First-principles data

Calculations on YGa2 [I41/amd] with r2SCAN meta-GGA yield a formation energy of -0.76 eV per atom. In experiments on YGa2 (P6/mmm), the formation enthalpy is -204.3 kJ/mol (powder, high-temperature direct synthesis calorimetry).
With r2SCAN meta-GGA, we obtain for Cs2BeSn4 [F-43m] a net magnetic moment of 0.00 μB per atom.
With r2SCAN meta-GGA, we obtain for LaPtAl [I41md] (remark: the magnetic order is undecided) a net magnetic moment of 0.06 μB per atom.
Calculations on tetragonal tungstic oxide [P4/ncc] with DFT (PBE) yield a formation energy of -2.16 eV per atom. Measurements on WO3 (P21/c) find a formation enthalpy of -201.45 kcal/mol (298 K, yellow form).
With r2SCAN meta-GGA, we obtain for CuAu2RhO4 [R-3m] a density of 10.50 g/cm³, an energy above competing phases of 71 meV/atom and a states at Fermi level of 0.65 per eV per atom.
Calculations on LiAlGe [F-43m] with r2SCAN meta-GGA yield a shear modulus of 59 GPa and a Young's modulus of 134 GPa.
With HSE06 hybrid DFT, we obtain for LuYNCl3 [P21/m] a net magnetic moment of 0.00 μB per atom.
Calculations on NaCuO [I4/mmm] with r2SCAN meta-GGA yield an electronic permittivity by r2SCAN of 4.35.
Calculations on RbKMgF4 [P-6] with PBE0 yield a volume of 17.1 Å³ per atom.
With r2SCAN meta-GGA, we obtain for CsNaMn4P4 [I4mm] a largest atomic moment of 3.55 μB, a magnetisation of 0.00 T, a size of the spin polarisation at Fermi level of 0.0 % and a lead of parallel spins over the best other order of -253 meV per magnetic atom.
With HSE06 with spin-orbit coupling, we obtain for AgBiSe2 (silver bismuth diselenide) [P-3m1] a calculated band gap of 0.45 eV.
Calculations on CrTi(BO3)2 [R-3] with r2SCAN+U yield a largest atomic moment of 2.50 μB, a magnetisation of 0.00 T and a lead of parallel spins over the best other order of -1.8 meV per magnetic atom.
Calculations on PtTcCl6 [P-1] with r2SCAN+rVV10 yield a density of 4.45 g/cm³ and a cohesive energy of 3.39 eV/atom.
With r2SCAN meta-GGA, we obtain for Ga3SeS2 [C2/m] a density of 3.00 g/cm³, an energy above competing phases of 123 meV/atom and a cohesive energy of 3.45 eV/atom.
With r2SCAN+rVV10, we obtain for CuNiS4 [P21/c] a volume of 15.4 Å³ per atom.
Calculations on SrZr2SnS6 [Pmc21] with r2SCAN meta-GGA yield a formation energy of -1.68 eV per atom.
With r2SCAN meta-GGA, we obtain for OsAsTe [P21/c] (no spin) a density of 10.82 g/cm³ and a cohesive energy of 4.69 eV/atom. Experimentally, OsAsTe (arsenopyrite type, P21/c) has a density of 10.99 g/cm³ (298 K, X-ray density).
With r2SCAN meta-GGA, we obtain for Ta3Os [Pm-3n] a density of 17.94 g/cm³, an energy above competing phases of -68 meV/atom, a cohesive energy of 8.37 eV/atom and a states at Fermi level of 0.60 per eV per atom.
Calculations on V6Ni16Si7 G-phase with DFT (PBEsol) yield a density of 7.34 g/cm³ and a states at Fermi level of 0.79 per eV per atom.
With r2SCAN meta-GGA, we obtain for Cd3SiO5 [P4/nmm] a net magnetic moment of 0.00 μB per atom.
With derived from a Pourbaix diagram (r2SCAN+U, with tabulated energies of ions and oxides), we obtain for Ni12Fe11TiO32 [R-3m] a largest driving force per Ni atom to decompose in water at pH 14 from 0.6 to 1.5 V of 0.23 eV.
With r2SCAN meta-GGA, we obtain for Ni2SeS [P-6m2] a volume of 15.1 Å³ per atom.
With HSE06 hybrid DFT, we obtain for CsAu3Te2 [R3m] a volume of 43.2 Å³ per atom.
With r2SCAN meta-GGA, we obtain for Ba2ScPaO6 [Fm-3m] an energy given off on taking up CO2 of 1.87 eV per molecule and a mass that the first step takes up as CO2 of 6.8 %.
With r2SCAN+U, we obtain for rhombohedral barium titanium oxide a net magnetic moment of 0.00 μB per atom.
Calculations on La4O4Se3 [Amm2] with r2SCANh yield a calculated least direct gap of 2.46 eV, a density of 6.12 g/cm³ and an energy above competing phases of -35 meV/atom. Experimentally, it has a band gap of 1.9 eV (powder, diffuse reflectance) and a density of 6.18 g/cm³ (X-ray density).
Calculations on RhVO4 (rhodium orthovanadate) [Cmcm] (element: Li) with r2SCAN+U yield a mean binding energy of Li in the voids of 2.34 eV per atom, a mean voltage on filling with Li of 2.34 V, a swelling on filling with Li of 1.8 %, a Li atoms taken up per formula unit of 1 and an energy above rivals once filled with Li of 113 meV per atom.
Calculations on SrNi2Ge2 [I4/mmm] with r2SCAN meta-GGA yield a net magnetic moment of 0.00 μB per atom.
With r2SCAN meta-GGA, we obtain for Ho2SeS2 [C2] a density of 6.06 g/cm³ and an energy above competing phases of 33 meV/atom.
Calculations on NaCo4S5 [P-6m2] with r2SCAN meta-GGA yield a density of 4.34 g/cm³, a cohesive energy of 4.05 eV/atom and a states at Fermi level of 0.194 per eV per atom.
With DFT (PBE), we obtain for TbPd4In3 [P4/mmm] a density of 10.17 g/cm³ and a states at Fermi level of 0.46 per eV per atom.
Calculations on Li2Rh2Be15 [P-6m2] with DFT (PBE) yield a formation energy of -0.24 eV per atom.